{"formula": "ZrGeSi4N8", "sg": "C2/m", "xc": "PBEsol", "volume per atom [Å³/atom]": 10}
{"formula": "WMoN", "sg": "P2/m", "xc": "r2SCAN", "volume per atom [Å³/atom]": 12}
{"formula": "zinc-blende Si0.5Ge0.5", "sg": "F-43m", "xc": "LDA", "volume per atom [Å³/atom]": 21}
{"formula": "Cd2STe", "sg": "R3m", "xc": "PBE", "volume per atom [Å³/atom]": 31}
{"formula": "SnGeSeTe", "sg": "R3m", "xc": "PBEsol", "volume per atom [Å³/atom]": 26}
{"formula": "LiCrF4", "sg": "P2/m", "xc": "PBEsol", "volume per atom [Å³/atom]": 11}
{"formula": "CoNiGeSi", "sg": "Pmc21", "xc": "PBEsol", "volume per atom [Å³/atom]": 12}
{"formula": "In3As2P", "sg": "Cm", "xc": "PBE", "volume per atom [Å³/atom]": 29}
{"formula": "ordered Ta0.5Nb0.5S4", "sg": "P422", "xc": "SevenNet-l3i5 (machine-learned potential)", "volume per atom [Å³/atom]": 19}
{"formula": "CaAl2Si2", "sg": "P-3m1", "measured": "volume 21.11 Å³/atom (diffraction)", "xc": "PBEsol", "volume per atom [Å³/atom]": 21}
{"formula": "TiSi3O8", "sg": "Immm", "xc": "r2SCAN", "volume per atom [Å³/atom]": 8}
{"formula": "Sc2InGaN4", "sg": "Pmm2", "xc": "PBEsol", "volume per atom [Å³/atom]": 11}
{"formula": "ordered Sn0.125Si0.375Ge0.5", "sg": "P-43m", "xc": "PBE", "volume per atom [Å³/atom]": 24}
{"formula": "ordered Hf0.5Ti0.5Si", "sg": "P21/m", "xc": "PET-MAD-S 1.6 (machine-learned potential)", "volume per atom [Å³/atom]": 16}
{"formula": "ordered Si0.25Ge0.75C", "sg": "P-43m", "xc": "PBEsol", "volume per atom [Å³/atom]": 11}
{"formula": "HfZr2SnO8", "sg": "P-1", "xc": "PBE", "volume per atom [Å³/atom]": 13}
{"formula": "Ta2O5", "sg": "Pmmn", "measured": "Ta2O5 (Pmmm): volume 12.73 Å³/atom (diffraction)", "xc": "PBE", "volume per atom [Å³/atom]": 14}
{"formula": "Cd3SeTe2", "sg": "I-4m2", "xc": "MACE-MPA-0 (machine-learned potential)", "volume per atom [Å³/atom]": 34}
{"formula": "DyNiSb", "sg": "F-43m", "measured": "volume 20.92 Å³/atom (diffraction)", "xc": "PBEsol", "volume per atom [Å³/atom]": 21}
{"formula": "AlGaB2P4", "sg": "P-42m", "xc": "PBEsol", "volume per atom [Å³/atom]": 16}
{"formula": "TiVSi4", "sg": "Amm2", "xc": "PET-OMat-S (machine-learned potential)", "volume per atom [Å³/atom]": 14}
{"formula": "EuF2", "sg": "Fm-3m", "measured": "volume 16.23 Å³/atom (diffraction)", "xc": "PBEsol", "volume per atom [Å³/atom]": 16}
{"formula": "BaI2", "sg": "Pnma", "measured": "volume 42.18 Å³/atom (diffraction)", "xc": "PET-OMAD-S (machine-learned potential)", "volume per atom [Å³/atom]": 41}
{"formula": "In8P3As2Sb3", "sg": "Pm", "xc": "PET-OMAD-S (machine-learned potential)", "volume per atom [Å³/atom]": 29}